With DFT (r2SCAN), we obtain for KBiTi₂O₆ (space group Pmm2, orthorhombic) (remark: doubtful) a hole effective mass (harmonic mean over directions) of 1.528 m0.
With DFT-PBE, we obtain for V₆SnSb (space group Pm3̄, cubic) (-2% biaxial strain parallel to (110)) a near-Fermi-level density of states (DOS, window half-width ≈ 0.2 eV) of 0.971 states/eV per atom, an E_strain of 10.07 meV/atom and a mean in-plane normal stress in the tension-positive convention of -5.292 GPa.
Calculations on HfTi2N3 (space group I4/mmm) with DFT-PBE yield a ρ × λ parallel to the c axis of 22.54 10⁻¹⁶ Ω m².
With revTPSS, we obtain for WC-type MoN (space group P-6m2) a near-Fermi-level density of states (DOS, window half-width ≈ 0.2 eV) of 0.546 states/eV per atom and an average band velocity magnitude at E_F of 6.309 10⁵ m/s.
Calculations on zinc telluride with DFT-PBE (remark: doubtful) yield an average high-frequency dielectric constant of 9.134 and a static refractive index n(0) averaged over directions of 3.022. As measured, it has an electronic permittivity of 7.28 and a refractive index of 2.7 (cubic, at 10600 nm).
With DFT-PBEsol, we obtain for β-sodium disulfide (space group P6₃/mmc, hexagonal) (remark: doubtful) a hole effective mass (harmonic mean over directions) of 0.887 m0.
Calculations on tin antimonide (space group P4/mmm, tetragonal) (uniaxial strain ∥ [110]: +1.5%, transverse dimensions constant) with DFT (r2SCAN) yield a near-Fermi-level density of states (DOS, window half-width ≈ 0.2 eV) of 0.530 states/eV per atom and a tension-positive uniaxial stress of 1.312 GPa.
With DFT (r2SCAN), we obtain for CoNi₃Ag₂Sn₂ (space group Pm, monoclinic) a near-Fermi-level density of states (DOS, window half-width ≈ 0.2 eV) of 0.562 states/eV per atom, a spin polarisation near the Fermi level of -24.67 % and a maximum spin magnetic moment on a single atom of 1.833 Bohr magnetons.
With DFT (r2SCAN), we obtain for CeZn₅ (space group P6/mmm, hexagonal) (remark: doubtful) a near-Fermi-level density of states (DOS, window half-width ≈ 0.2 eV) of 0.627 states/eV per atom and a spin polarisation near the Fermi level of 45.65 %.
With DFT-PBE, we obtain for ordered Cd₀.₅Zn₀.₅MoO₄ (space group P2, monoclinic) (+1.6% biaxial strain parallel to (100)) a m_e* of 1.50 m0.
With DFT-PBEsol, we obtain for SrAl2TiO6 (space group P4/mmm) (on the lattice of SrAl2HfO6) a computed E_g of 0.40 eV.
Calculations on silver niobate (space group Fd3̄m, cubic) with DFT (r2SCAN) yield a mass density of 5.849 g/cm^3, a mean NN distance of 2.107 Å, a cell length a of 10.42 Å and a mean distance between the niobium site and the 6 closest atoms of 1.974 Å. In the lab, AgNbO3 (phase not stated) shows a density of 6.8 g/cm³ (theoretical (X-ray) density).
Calculations on GST (space group Cm, monoclinic) (-1.2% [001] uniaxial strain) with DFT-PBEsol yield a cell length a of 13.24 Å, a b-axis lattice constant of 6.012 Å, a lattice parameter c of 9.323 Å, a mass density of 6.388 g/cm^3, a mean NN distance of 2.845 Å and a shortest Te–neighbor distance in the first coordination shell of 2.742 Å. Experiment gives unstrained Ge2Sb2Te5 (phase not stated) a density of 6.15 g/cm³ (approximate).
With DFT-PBEsol, we obtain for willemite-II silicon nitride (space group I4̄3d, cubic) (-1.5% [111] uniaxial strain) a computed E_g of 3.83 eV. When unstrained Si3N4 (amorphous) is measured, the band gap is 5.0 eV (298 K).
With PET-OMat-S (machine-learned potential), we obtain for AuNi₃ (space group Pmmm, orthorhombic) a formation enthalpy of 0.08 eV/atom.
Calculations on LuGe2TaO6 (space group Fm-3m) with DFT (LDA) (remark: doubtful) yield a hole effective mass (harmonic mean over directions) of 1.624 m0.